Simulation summary

HSE06@PBE gives O-site N (4-fold site) in yttrium niobate [P2/c] (12.5% N) a calculated widest DOS gap near the Fermi level EF of 2.194 eV, a calculated highest occupied to lowest unoccupied eigenvalue gap of 1.485 eV, a total spin magnetic moment of the cell of 1 μB and a maximum spin magnetic moment on a single atom of 0.225 μB. Experiment gives undoped YNbO4 (monoclinic fergusonite, C2/c) a band gap of 4.55 eV (powder, UV-vis diffuse reflectance). SevenNet-0 (machine-learned potential) predicts that tetragonal rutile vanadium dioxide (0 0 1) (7.0 Å film) has a γ_surf of 1.22 J/m2. DFT-r2SCAN gives lithium disulfide [P6₃/mmc] a calculated band-gap energy of 1.32 eV. optB88-vdW gives a neutral Ga vacancy in GaAlBAs3 [P3m1] (24-atom cell) (remark: doubtful: the moment doesn't fit the electron count, so bands are partly filled on this k-mesh) a total spin magnetic moment of the cell of 0.805 μB and a maximum spin magnetic moment on a single atom of 0.224 μB. DFT-PBE predicts that a two-dimensional structure of HfNbSe₄ has a work function of 4.99 eV. DFT-PBE gives TiGeCSi [P3m1] a density of states N(E) averaged over approximately EF ± 0.2 eV of 0.133 states/eV per atom. DFT-PBE gives a slab cut parallel to the (110) plane of zinc selenide (about 12 Å thick, with S for the outermost Se) an average nearest-neighbor distance ⟨dNN⟩ of 2.390 Å, a z_max − z_min of the atomic positions of 10.10 Å and a nearest-neighbour distance from a substitution site to the rest of the slab of 2.318 Å. rev-vdW-DF2 gives hexagonal titanium diboride a density of states N(E) averaged over approximately EF ± 0.4 eV of 0.131 states/eV per atom. DFT-r2SCAN predicts that the (111) surface of Li2O [Fm-3m] (10.7 Å film) has an electron affinity (EA) of 0.71 eV. DFT-PBEsol predicts that the neutral H interstitial in rock-salt indium nitride (32-atom cell) has a density of states N(E) averaged over approximately EF ± 0.4 eV of 0.053 states/eV per atom. DFT-PBEsol predicts that In2AlGa3Sb2As4 [C2] has a formation energy per atom of -0.19 eV per atom. DFT-r2SCAN gives the (11-20) surface of SrGe2 [P-3m1] (6.2 Å film) an average nearest-neighbor distance ⟨dNN⟩ of 2.811 Å and a minimum nearest-neighbour distance of 2.488 Å. PET-OMat-S+D3(BJ) (machine-learned potential) predicts that P-site Se in Al₃PAsSb [P3m1] (1 in 4) has a substitutional energy of 0.18 eV. DFT-PBE gives Cd₂ZnTe₃ (11-20) [P3m1] (6.9 Å film) an E_vac − E_VBM of 5.29 eV. PET-OMat-S (machine-learned potential) gives B2 MnV (1 1 0) (12.1 Å film) a γ_surf of 2.95 J/m2. DFT-PBEsol predicts that hexagonal close-packed technetium has a density of states N(E) averaged over approximately EF ± 0.2 eV of 0.970 states/eV per atom and an avg. Fermi velocity vF of 5.174 10⁵ m/s. DFT-r2SCAN predicts that Zr₂Ti₂NbN₅ (0 1 0) [Immm] (6.6 Å film) has a calculated band-gap energy of 0.00 eV. DFT-PBE predicts that CrNbS₂Se₂ [P2/m] has a density of states N(E) averaged over approximately EF ± 0.2 eV of 0.351 states/eV per atom, a spin polarization near EF of 16.21 % and a maximum spin magnetic moment on a single atom of 2.856 μB. r²SCAN+rVV10 predicts that a neutral H interstitial in YTi2Ga4 [I4/mmm] (28-atom cell) has a density of states N(E) averaged over approximately EF ± 0.4 eV of 0.631 states/eV per atom. DFT-PBEsol predicts that TiAsTe (1 0 0) [Immm] (5.3 Å film) (remark: doubtful) has a density of states N(E) averaged over approximately EF ± 0.2 eV of 0.575 states/eV per atom. MACE-MPA-0 (machine-learned potential) predicts that Bi substituting for Ge in Si6C5Ge [P1] (1 in 4) has a substitutional energy of 2.88 eV. WC predicts that the (11-20) surface of CuPt-ordered Ga2PAs [R3m] (3.9 Å film) has a calculated band-gap energy of 1.68 eV. In experiments on bulk GaP0.5As0.5 (alloy, F-43m), the band gap is 2.05 eV. DFT (LDA) gives HInO₂ [Pmn2₁] a calculated smallest direct gap of 1.654 eV. In the lab, it shows an optical gap of 3.7 eV (at an unstated temperature, by diffuse reflectance, on a powder). DFT (LDA) predicts that Se-site P (site 7 of 7) in W₂Mo₂SSe₇ [Cm] (1 in 14) (remark: doubtful: it includes the strain energy of another functional's geometry) has a substitutional energy of 1.13 eV.